| Formula | Symmetry | Case | Functional | Remark | Result | lab value |
|---|---|---|---|---|---|---|
| Pt4Se7Te | Cm | - | PBE+D3(BJ) | - | formation energy -0.4 eV/atom | - |
| RbKAl2F8 | Cmmm | - | rSCAN | doubtful: it includes the strain energy of another functional's geometry | energy of mixing from KAlF4 and RbAlF4 in the P4/mbm structure 1.537 meV/atom | - |
| TaNb2W4Al | P4/mmm | neutral W_{Al}, 32-atom cell, chemical potentials of the pure elements | DFT-PBE | - | formation energy -1.0 eV | - |
| Ca2NH (11-20) | P-3m1 | 7.0 Å thick film | PBEsol+D3 | doubtful: it includes the strain energy of another functional's geometry | surface energy 1.1 J/m2 | - |
| In3GaP4 | P-43m | neutral In_{Ga}, 32-atom cell, chemical potentials of the pure elements | DFT (LDA) | doubtful: it includes the strain energy of another functional's geometry | formation energy 0.2 eV | - |
| Ga2SeS | P63mc | 2D slab, 2-layer slab | HSE06@PBE | - | calculated band gap 2.6 eV | - |
| WMo2 | Fmmm | - | DFT-PBEsol | - | volume 15 Å³/atom | - |
| TiPdAlAs | Pmn21 | (100) surface, 9.0 Å film | DFT-PBE | - | surface energy 1.2 J/m2 | - |
| W4SSe7 | P3m1 | Br_{Se} (site 2 of 7), 1 out of 21 | DFT-HSE06 | doubtful | net spin moment of the cell 0.500 μB; largest spin moment on one atom 0.087 μB | - |
| CdZn2SSe2 | Cm | (010) surface, 4.1 Å film | DFT (LDA) | - | electron affinity 4.0 eV | - |
| InSb3Se3S3 | - | sheet | HSEsol | doubtful | electron affinity 4.5 eV | - |
| Ru5GeSi4 | R-3m | - | DFT-PBE | - | density of states within about 0.4 eV of the Fermi level 0.187 states/eV per atom | - |
| SnGe2SeTe2 (010) | P3m1 | 4.2 Å thick film | DFT-PBE | - | surface energy 0.2 J/m2 | - |
| TiSi (010) | Cmmm | 6.1 Å thick film | DFT (LDA) | - | mean distance to the nearest neighbour 2.601 Å; distance between the film's outermost nuclei 4.069 Å; shortest distance between two atoms 2.600 Å | - |
| PbSi3C3Sn | Pm | - | DFT-r2SCAN | - | formation energy 0.3 eV/atom | - |
| SiS2 (001) | Pa-3 | 8.5 Å thick film | revPBE | doubtful: the cells may differ in a second way, such as a distortion that only some of them made, so their differences needn't come from the stated change | surface energy -1.3 J/m2 | - |
| TaNbCo4 | F-43m | Hf substituting for Ta, 1 in 4 | DFT (LDA) | doubtful: it includes the strain energy of another functional's geometry | substitution energy -0.5 eV | - |
| HfO2 (010) | Pca21 | 15.0 Å thick film | WC | doubtful: it includes the strain energy of another functional's geometry | surface energy 2.0 J/m2 | - |
| GeSi2N4 | P21/m | (010) surface, 7.4 Å film | DFT (LDA) | - | mean distance to the nearest neighbour 1.703 Å; distance between the film's outermost nuclei 6.489 Å; shortest distance between two atoms 1.605 Å | - |
| PtSTe (11-20) | P3m1 | 9.6 Å thick film | DFT (LDA) | - | density of states within about 0.2 eV of the Fermi level 0.433 states/eV per atom | - |
| Cu3TaSe2S2 | Cmm2 | - | DFT-PBE | - | energy of mixing from Cu3TaS4 and Cu3TaSe4 in the P-43m structure -3.059 meV/atom | - |
| NbW2 (100) | Fmmm | 8.0 Å thick film | DFT-PBE | - | density of states within about 0.2 eV of the Fermi level 1.007 states/eV per atom | - |
| Rb2PdTe2 (100) | Immm | 4.0 Å thick film | rev-vdW-DF2 | - | work function 3.6 eV | - |
| FeSb | P63/mmc | - | DFT-PBEsol | - | net magnetic moment 0.7 μB/atom | - |
| Ta2AsP (010) | Imm2 | 6.8 Å thick film | SevenNet-l3i5 (machine-learned potential) | - | surface energy 2.1 J/m2 | - |
| Ge2Si (100) | I-4m2 | 6.0 Å slab, dangling bonds saturated with H | DFT-PBE | - | electron affinity 3.2 eV | - |
| Ta2WCo9 | R-3m | (0001) surface, 6.1 Å film | MACE-MPA-0 (machine-learned potential) | - | surface energy 2.6 J/m2 | - |
| MoAs2 (100) | C2/m | 15.8 Å thick film | DFT-PBEsol | - | density of states within about 0.2 eV of the Fermi level 0.522 states/eV per atom | - |
| PbSbAsO6 | P312 | - | HSE06@PBE | - | calculated smallest direct gap 3.584 eV | - |
| rutile (TiO2) | - | (100) face, 13.9 Å thick film | DFT-r2SCAN | - | ionization energy 8.0 eV | TiO2 (P42/mnm): ionisation energy = 7.36 eV (single crystal, (001) face, photoelectron spectroscopy) |
| HfTiO4 (100) | Pmma | 3.9 Å thick film | WC | doubtful: it includes the strain energy of another functional's geometry | surface energy 0.8 J/m2 | - |
| Si3As3N | P63/m | - | PET-MAD-S 1.6 (machine-learned potential) | - | volume 21 Å³/atom | - |